First-principles data

Heusler AlRh2Mn was studied in LDA, where its net magnetization equals 1.01 μB per atom. Within vdW-DF-cx+SOC, RhFe2Ta (I4/mmm) is found to have a net magnetization of 1.04 μB per atom. Within WC, Ni9PtMn2 (P-3m1) is found to have a net magnetization of 1.05 μB per atom. Within LAK, V2W2SSe7 (P3m1) (at the lattice parameters of W2Mo2SSe7) is found to have a net magnetization of 0.16 μB per atom. Within LAK, IrCo2Si3 (P4/mmm) (at the lattice parameters of Ru2IrSi3) is found to have a net magnetization of 0.45 μB per atom. Within LDA, Pt4Pd6LiNi (I4/mmm) is found to have a net magnetization of 0.12 μB per atom. Within r2SCAN, ZnFeP2O7 (P1) is found to have a net magnetization of 0.36 μB per atom. Within r2SCAN, NaTbO2 (I41/amd) (-1% biaxial strain in the (001) plane) is found to have a net magnetization of 1.50 μB per atom. AlCo2Si (Immm) was studied in PBEsol, where its net magnetization equals 0.28 μB per atom. Within PBEsol, In2Ni4Co2BC (I4/mmm) is found to have a net magnetization of 0.11 μB per atom. Within revTPSS, PdNi2Ga (P4/mmm) (+1.6% biaxial strain in the (110) plane) is found to have a net magnetization of 0.21 μB per atom. Within BEEF-vdW, iron platinum (Fddd) is found to have a net magnetization of 1.68 μB per atom. Experimentally, FePt (L1_0, P4/mmm) has a saturation moment per atom of 1.7 μB (approximate value, magnetometry). Ni3Fe2Mn (P4/mmm) was studied in LDA (VWN), where its net magnetization equals 1.79 μB per atom. CoBaS2O8 (C2/m) was studied in r2SCAN, where its net magnetization equals 0.25 μB per atom. WTiV2S8 (Pmm2) was studied in HSE06+D3(BJ), where its net magnetization equals 0.15 μB per atom. MgEu3Se2Te2 (R3m) was studied in MS-B86bl, where its net magnetization equals 2.62 μB per atom. Within HSE12, NbCrSr2O6 (C2/m) (remark: not the ground state) is found to have a net magnetization of 0.30 μB per atom. Within PBEsol+SOC, FeTaO4 (I-4m2) is found to have a net magnetization of 0.00 μB per atom. Within PBEsol, Mn2CdHgS3Se (Pm) (remark: not the ground state) is found to have a net magnetization of 1.25 μB per atom. Within HSE06, copper chromium diselenide (R3m) (under an applied pressure of 15 GPa) is found to have a net magnetization of 0.75 μB per atom. vanadium(III) fluoride (Pm-3m) was studied in r2SCAN+SOC, where its net magnetization equals 0.50 μB per atom. Within BEEF-vdW, Cu3BaO4 (Cmmm) (uniaxial [001] strain of +4.5%, laterally clamped) is found to have a net magnetization of 0.09 μB per atom. AlCoRu (Cmcm) was studied in PBEsol, where its net magnetization equals 0.63 μB per atom. MnCo2Ge (Fm-3m) was studied in optB88-vdW+SOC, where its net magnetization equals 1.25 μB per atom. Experiment gives it a saturation moment per atom of 1.245 μB (5 K, SQUID magnetometry).